Calculated properties

Ag3AsCl6 (P21/m) was studied in r²SCAN, where its ΔHf equals -0.70 eV per atom.

the MoZrSi (101) surface (Pnma) was studied in r²SCAN, where its E_vac − EF equals 3.66 eV.

lithium rhenate(VII) (R3̄) was studied in r2SCAN+rVV10, where its ΔHf equals -1.95 eV per atom. In experiments on LiReO4 (phase not stated), the formation enthalpy is -253.4 kcal/mol (298 K).

VAg₂KS₄ (Pma2) was studied in r2SCAN+rVV10, where its theoretical band gap Eg equals 0.84 eV.

Within r²SCAN, CaIr3Ge2 (Imma) is found to have a mass per unit volume of 12.29 g/cc, an E_hull (compound itself excluded from the hull) of 58 meV/atom, an E_coh per atom of 5.76 eV per atom and a N(EF) of 0.37 per eV per atom.

Within GGA-PBEsol, Rh₆ThAs₄ (P6̄m2) is found to have a mass per unit volume of 11.14 g/cc and a N(EF) of 0.49 per eV per atom.

Within r²SCAN, TiSi5O12 (I222) is found to have a magnetization M of 0.00 μ_B/atom.

sodium metabismuthate (R3c) was studied in HSE, where its theoretical direct gap Eg^dir equals 1.40 eV.

Within r²SCAN, VSbO4 (Cmmm) is found to have a ΔHf of -2.05 eV per atom.

Within HSE, lithium platinate (C2/m) is found to have a theoretical direct gap Eg^dir of 3.81 eV. Measurements on Li2PtO3 (C2/m) find a band gap of 2.3 eV (UV-visible reflectance).

NiTi2S4 (Cm) was studied in r2SCAN+rVV10, where its volume per atom equals 16.9 Å^3/atom.

Li2MnN2 (P-3m1) was studied in r²SCAN, where its ΔHf equals -0.64 eV per atom.

SbOCl7 (Cm) was studied in r2SCAN+D4, where its theoretical direct gap Eg^dir equals 1.85 eV.

Within r²SCAN, ZnCo₂Ge (Fm3̄m) is found to have a mass per unit volume of 9.22 g/cc, an E_coh per atom of 3.73 eV per atom and a N(EF) of 0.34 per eV per atom.

MgBe2N2 (P-3m1) was studied in r²SCAN, where its mass per unit volume equals 3.08 g/cc, its E_hull (compound itself excluded from the hull) equals -93 meV/atom and its E_coh per atom equals 4.99 eV per atom.

Os₂ScLu (Fm3̄m) was studied in r²SCAN, where its shear modulus G equals 62 GPa and its modulus of elasticity equals 166 GPa.